First-principles data

When CoB (space group Pnma) is calculated with r2SCAN0, the atomic volume is 7.7 Å3/atom. As measured, it has a volume of 7.86 Å³/atom (diffraction). We ran PBE+D3 on rhombohedral KIO3 (space group R3m, #160) and found that its electronic dielectric constant is 3.89. When orthorhombic CuGeO3 (space group Pmma) is calculated with r2SCAN0, the lattice constant a is 8.524 Å, the b-axis length is 2.929 Å and the unit-cell parameter c is 4.791 Å. Experimentally, it has a = 4.796, b = 8.466, c = 2.94 Å (orthorhombic, paramagnetic undimerized, 295 K, Pbmm setting, X-ray and neutron powder diffraction, on the paper's own axes). When rutile (TiO2) is calculated with r2SCAN+rVV10, the bulk elastic modulus is 241 GPa. Experiment gives TiO2 (P42/mnm) a bulk modulus of 215 GPa (rutile). We ran BEEF-vdW on Ag2GeS3 (space group Cmc21, #36) and found that its theoretical smallest direct gap is 0.71 eV. When Ag2GeS3 (Cmc21) is measured, the smallest direct gap is 2.13 eV (powder, UV-vis diffuse reflectance). When CuCd(SeO3)2 (space group P21/c, #14) is calculated with LAK, the lattice constant a is 7.597 Å, the b-axis length is 10.525 Å, the unit-cell parameter c is 7.387 Å and the angle β between lattice vectors a and c is 93.79 °. When ScAlO3 perovskite (space group Pnma, #62) is calculated with AM05, the lattice constant a is 5.221 Å, the b-axis length is 7.219 Å and the unit-cell parameter c is 4.922 Å. Measurements on it find a = 5.231, b = 7.2, c = 4.936 Å (293 K, diffraction, on the paper's own axes). We ran r2SCAN0 on dysprosium vanadium oxide (DyVO4) (space group I41/amd, #141) (remark: 4f levels left out) and found that its theoretical smallest direct gap is 5.68 eV. Experiment gives it a band gap of 3.65 eV (powder, diffuse reflectance). When rock-salt NbC (space group Fm-3m, #225) is calculated with r2SCAN-L, the νTO(Γ) is 506 cm^-1. In the lab, it shows a zone-centre TO phonon of 17 THz (zone-centre optical mode, TO and LO not distinguished). We ran r2SCAN-L on MoPt2-type VPt2 and found that its net magnetization is 0.00 μB/atom. We ran vdW-DF3-opt2 on potassium red bronze (KMo3O9) and found that its atomic volume is 13.5 Å3/atom. Experiment gives KMo3O9 (C2/m) a volume of 13.59 Å³/atom (diffraction). When mullite-type Bi2Ga4O9 is calculated with r2SCAN, the lattice constant a is 7.965 Å, the b-axis length is 8.311 Å and the unit-cell parameter c is 5.906 Å. Measurements on it find a = 7.93, b = 8.31, c = 5.92 Å (diffraction, on the paper's own axes). When γ′-Fe4N (space group Pm-3m) is calculated with vdW-DF2, the atomic volume is 11.7 Å3/atom. In experiments on Fe4N (P-43m), the volume is 10.89 Å³/atom (diffraction). We ran PBE on permingeatite (Cu3SbSe4) and found that its bulk elastic modulus is 58 GPa. When fcc Cs is calculated with LDA, the compressional wave velocity vp is 1.28 km/s, the transverse sound velocity vt is 0.623 km/s and the Debye temperature θD is 43.0 K. Experimentally, Cs (Im-3m) has a longitudinal speed of sound of 1090 m/s (295 K) and a Debye temperature of 38 K (compiled low-temperature limit). Experimentally, Cs (bcc, Im-3m) has a transverse speed of sound of 590 m/s, or 0.59 km/s. We ran optB88-vdW on rhombohedral Bi2Se3 (space group R-3m) and found that its compressional wave velocity vp is 2.87 km/s, its transverse sound velocity vt is 1.66 km/s and its Debye temperature θD is 172 K. Measurements on it find a Debye temperature of 182 K. When antifluorite Be2C is calculated with revTPSS, the bulk elastic modulus is 200 GPa. When C15 HfCo2 is calculated with optB88-vdW, the atomic volume is 13.3 Å3/atom. Experimentally, HfCo2 (Fd-3m) has a volume of 13.68 Å³/atom (diffraction). When Cu3Au-type ScPt3 is calculated with r2SCANh, the net magnetization is 0.07 μB/atom. We ran vdW-DF-cx on RuO2 (space group P42/mnm) and found that its atomic volume is 10.4 Å3/atom. As measured, it has a volume of 10.45 Å³/atom (diffraction). We ran BLYP on tetragonal FeTe (space group P4/nmm) (remark: it relaxed far from the starting structure; in its own antiferromagnetic order) and found that its net magnetization is 0.00 μB/atom. When iron aluminum oxide (FeAl2O4) (space group Fd-3m, #227) is calculated with r2SCAN, the lattice constant a is 8.132 Å. In experiments on it, a = 8.15 Å (hercynite, spinel, 298 K, X-ray diffraction). When thallium mercury selenide (Tl2Hg3Se4) (space group C2/c, #15) is calculated with optB86b-vdW, the atomic volume is 28.1 Å3/atom. In experiments on it, the volume is 27.26 Å³/atom (293 K, diffraction). We ran AM05 on Ruddlesden-Popper Sr2TiO4 (space group I4/mmm, #139) and found that its theoretical energy band gap is 1.99 eV. In the lab, Sr2TiO4 (I4/mmm) shows a band gap of 3.33 eV (Ruddlesden-Popper n=1 layered perovskite, tetragonal, powder, UV-Vis diffuse reflectance).